DFT results

At the RPBE//rev-vdW-DF2 level, Al(CH<sub>2</sub>CHCH<sub>2</sub>)(C<sub>2</sub>H<sub>5</sub>)<sub>2</sub> on Al/Co-terminated CoAl(110) (remark: the same calculation in rev-vdW-DF2 missed its lab check; a bond is so stretched that an adsorbate may be little more than its pieces) shows an adsorption energy ΔE<sub>ads</sub> (exothermic negative) of -1.21 eV and a formation energy w.r.t. Al(s) + CH<sub>4</sub>(g) + H<sub>2</sub>(g) of 5.74 eV. At the r²SCAN+rVV10 level, SiMe2(NMe2)2 adsorbed on bare α-quartz SiO2(0001), closed by siloxane bridges (coverage 0.70 per nm², intact) shows a d<sub>min</sub>(H_ads···O_surf), nonbonded of 2.55 Å, a largest Δd(Si-N) on adsorption of 0.022 Å and a largest Δd(C-N) on adsorption of 0.010 Å. At the r2SCAN meta-GGA level, an O atom (bonded to 2 In, 1 Ga and 1 Zn; 2.97 Å from the defect) at an O vacancy holding one H (charge -1; as H on metal; the missing O was bonded to 3 In; nearest metals In at 1.9 Å, In at 2.0 Å, In at 2.2 Å, Zn at 3.0 Å and In at 3.1 Å) in InGaZnO<sub>4</sub> in the amorphous state (remark: not checked against measurements; a learned potential made the glass; it may ionize in a larger cell; metals trap two of the electrons, and in HSE06 such forms are almost never as stable as charge +1; without the cell's charged background, about 0.2 eV higher per unit of positive charge; with the core hole its sign may differ) shows an O 1s binding energy shift in the initial-state approximation, relative to the O mean in the pristine film of -0.24 eV and an initial-state oxygen 1s core-electron binding energy minus that of the same atom without the defect of 0.08 eV. At the PBE0-D3(BJ)//ωB97X-D3(BJ) level, the gas-phase adduct of TiBr<sub>4</sub> with CH<sub>3</sub>OH preceding protonolysis to Ti(CH<sub>3</sub>O)Br<sub>3</sub> and HBr (calculated as a singlet) (remark: not checked against measurements) shows an enthalpy change from the free reactants at 298 K of -42.8 kJ/mol. At the r2SCAN meta-GGA level, HfO<sub>2</sub> (P2<sub>1</sub>/c, monoclinic) (baddeleyite, a < b < c, β = 100°, uniaxial tensile stress along [101]) shows a transverse strain perpendicular to the loading direction and to [010] at 6.2% tensile strain of -1.5 % and a transverse strain perpendicular to the loading direction and to [010] at 7.5% tensile strain of -1.7 %. According to rev-vdW-DF2, MoCl2 adsorbed on Mo/N-terminated β-Mo2N(001) has an adsorbate net charge from Bader charge analysis of -0.62 e, a work function change upon adsorption at one adsorbate per 1.08 nm² of 0.13 eV and a highest-frequency harmonic mode of the adsorbate of 336 cm⁻¹. At the r²SCAN on HSE06 geometries level, a Ga-for-Ti substitution (GaTi) in rutile TiO<sub>2</sub> (defect charge +1, total spin 1, approximate point group Cs) shows a spin population summed over all Ga atoms of -0.01 electrons, a spin population summed over all O atoms of 2.15 electrons and a spin population summed over all Ti atoms of -0.14 electrons. At the optB88-vdW//rev-vdW-DF2 level, Si-terminated C54-TiSi<sub>2</sub>(111) with an adlayer of SiF (surface cell area 1.36 nm²) (remark: not checked against measurements) shows an average formation energy per adsorbate at a coverage of 0.7 nm⁻², relative to gas-phase HF, SiH<sub>4</sub> and H<sub>2</sub> of -1.09 eV and an average formation energy per adsorbate at a coverage of 8.8 nm⁻², relative to gas-phase HF, SiH<sub>4</sub> and H<sub>2</sub> of -1.43 eV. According to HSE06-D3(BJ)//r²SCAN+rVV10, the reaction In(hfac)* + F* + Hhfac(g) → In(hfac)2* + HF(g) at a top In atom (originally bonded to 6 F) on (01-12)-oriented InF<sub>3</sub> surface (1.17 nm² surface cell) (remark: not checked against measurements; a state may be metastable; crowded by its periodic images) has a reaction energy ΔE for taking up the ligand of 0.61 eV. According to r²SCAN+rVV10, one CO2 molecule in hydrogenated a-SiCN containing 21 atom % H (Si<sub>46</sub>N<sub>32</sub>C<sub>26</sub>H<sub>28</sub> supercell) (static structure, most stable location in one simulation box, center-to-nearest-atom distance in undisturbed glass: 2.44 Å, shortest contact: C···H 2.52 Å) (remark: the glass is a bond-switching model; for the intact gas, which may also react with the glass) has a 7th highest harmonic normal-mode frequency of the gas species with the glass network fixed of 90 cm⁻¹, a 8th highest harmonic normal-mode frequency of the gas species with the glass network fixed of 70 cm⁻¹ and a 9th highest harmonic normal-mode frequency of the gas species with the glass network fixed of 50 cm⁻¹. According to DFT-LDA, wurtzite GaN doped with 16.7% Gd on the cation sites (zero stress, single Ga<sub>40</sub>Gd<sub>8</sub>N<sub>48</sub> SQS, homogeneous polarization switching via the nonpolar h-BN-like phase) has a spontaneous polarization P<sub>s</sub> (half the switched charge along c) of 122.9 μC/cm2. At the optB88-vdW//rev-vdW-DF2 level, Al(CH3CH(CH2)CH3)2Cp adsorbed on Al-terminated θ-CuAl2(001) (remark: the same calculation in rev-vdW-DF2 missed its lab check on binding energies) shows a harmonic free energy of adsorption at 10 Pa and 200 °C of 0.06 eV, a harmonic free energy of adsorption at 10 Pa and 300 °C of 0.37 eV and a harmonic free energy of adsorption at 10 Pa and 400 °C of 0.69 eV. According to PBEsol ΔSCF on r²SCAN+rVV10 geometries, a surface O atom (bonded to 2 Al, and to N of the adsorbate; 2.4 Å below the adsorbate-free surface's top heavy atom) beside intact adsorbed NH on a-Al<sub>2</sub>O<sub>3</sub> with OH coverage of 7.2 nm⁻² (surface coverage 0.90 nm⁻²) (remark: one small patch, and a learned potential made the glass; the surface is metastable, as it has a lower form; at best metastable, as a reacted form is lower; a bond of the surface opens) has an O 1s BE (vs. E<sub>vac</sub> of the adsorbate-free surface, one-point calibration to experiment) of 537.72 eV and an E<sub>B</sub>(O 1s) − E<sub>B</sub>(substrate O 1s) of 1.68 eV. At the r²SCAN+rVV10 level, the reaction In* + NbCl5(g) → [1 Nb in In's place, with 2 Cl adsorbed]* + InCl3(g) at a top In atom (originally bonded to 5 O) on adsorbate-free In<sub>2</sub>O<sub>3</sub>(111) (bixbyite) (1.78 nm² surface cell) (remark: not checked against measurements) shows a reaction energy ΔE of the surface conversion of -3.88 eV. At the HSE06-D3(BJ)//r²SCAN+rVV10 level, the etch step (*Si)SiF3 + HF(g) + H2O(g) → *SiH + H2O(g) + SiF4(g) (HF breaking the last Si-Si back bond, with H2O as the proton's relay; once the site has reacted with 2 HF) on (110)-oriented silicon in which every top surface atom carries one H atom (1.25 nm² surface cell) (remark: its k-points omit Γ, so the gap may be too wide) shows a calculated initial thin-slab band gap including surface states of 2.50 eV, a vacuum-referenced highest occupied eigenvalue of the slab prior to the step of -5.80 eV and an E<sub>LUMO</sub> − E<sub>vac</sub> of the slab before reaction of -3.30 eV. At the optB88-vdW//r²SCAN+rVV10 level, the reaction [C4H9S]* + ZrCl4 → Cl* + [C4H9S]ZrCl3 at a full inhibitor layer of butanethiol (bound by BuSH → C4H9S* + ½ H2; 5.6 per nm²) on clean (100) surface of TiN (1.78 nm² supercell) (remark: not checked against measurements; in the adsorbed product the ligand only bridges to the surface; other bonds change too; the reference layer relaxed to a lower form) shows a reaction energy with the products still adsorbed, referenced to the separated reactants of 0.66 eV. According to ωB97M-V/C-PCM//B3LYP-D4, the aqueous oxidation of the Si-As bond of Si(OH)3-AsH2 (a cluster model of arsenic-doped silicon) by H2O2 (3 further explicit waters, etchant at 1 mol/L, multistep oxidation) (remark: this method missed its lab check) has a ΔG‡(25 °C, largest rise from reactants or any earlier minimum) of 91.6 kJ/mol and a log10 of the Eyring rate constant per bond (s⁻¹) at 25 °C and 1 M etchant of -3.3. According to optB88-vdW//rev-vdW-DF2, the reaction CHCCH* → CHC* + CH* on Mo(321) (remark: not checked against measurements) has a surface reaction energy ΔE, each adsorbate in its own cell of -0.45 eV. At the rev-vdW-DF2 level, the reaction Ru(dmpd)2(g) + 9 H2(g) → Ru(s) + 4 C2H4(g) + 6 CH4(g) (dmpd: 2,4-dimethylpentadienyl) (remark: this method missed its lab check, putting depositions too far uphill) shows a ΔE<sub>elec</sub> of reaction of -4.62 eV, a Gibbs free energy change at 200 °C for gaseous reactants and products each at 1 bar of -4.70 eV, a Gibbs free energy change at 300 °C for gaseous reactants and products each at 1 bar of -4.94 eV and a Gibbs free energy change at 400 °C for gaseous reactants and products each at 1 bar of -5.14 eV. According to r2SCAN meta-GGA, the a fault with a vector of about [0.44 -0.38 0.5], which began as the Al-rich antiphase boundary on (2 1 0) with displacement vector 1/2[1 -1 1] in CsCl-type OsAl (remark: not checked against measurements; it slid to another displacement vector as it relaxed) has an APB formation energy per unit area, elemental Al as the reservoir of -0.434 J/m^2. Experiment gives Pt2Si (I4/mmm) a work function of 5.17 eV (photoemission in ultrahigh vacuum). At the RPBE//rev-vdW-DF2 level, the (211) surface of Pt2Si (I4/mmm) (outer planes as cut: Pt/Pt/Si/Pt at depths of 0.0/0.8/1.3/1.7 Å, axes: 4.0 × 4.0 × 6.0 Å) (remark: not checked against measurements) shows a work function of 5.10 eV. According to rev-vdW-DF2, CH<sub>3</sub>CHCH<sub>3</sub> on Si-terminated NiSi<sub>2</sub>(111) has an adsorbate net charge from Bader charge analysis of -0.58 e, a work function change upon adsorption at one adsorbate per 1.15 nm² of -0.27 eV and a highest-frequency harmonic mode of the adsorbate of 2989 cm⁻¹. At the harmonic transition-state theory on optB88-vdW//rev-vdW-DF2 level, the reaction Ti(CH3CH(CH3)O)4* → Ti(CH3CH(CH3)O)3(CH3C(CH3)O)* + H* on Al-terminated Al3Ti(110) precovered with 5.9 CH3 per nm² (surface cell area 1.87 nm²) (remark: the same calculation in rev-vdW-DF2 missed its lab check on clean surfaces' barriers; the barrier may be too low, as DFT didn't follow the whole path; may be too fast, as any rise to the separated fragments isn't counted) shows a log10 γ (reaction probability per gas-phase collision with the surface, no blocking by the layer, 300 °C) of -18.6. At the HSE06 on r²SCAN geometries level, substitutional O on the As sublattice at an anti-phase boundary on (110) in AlAs (F-43m, cubic) (after a lateral shift from the ideal structure, charge state +1) (remark: not checked against measurements; the cell has little or no gap; the reference site may not be converged; the charge may not stay on the guest) shows a ΔE<sub>seg</sub> (site adjacent to the fault plane, nearest position, negative = segregation favored) of -0.123 eV.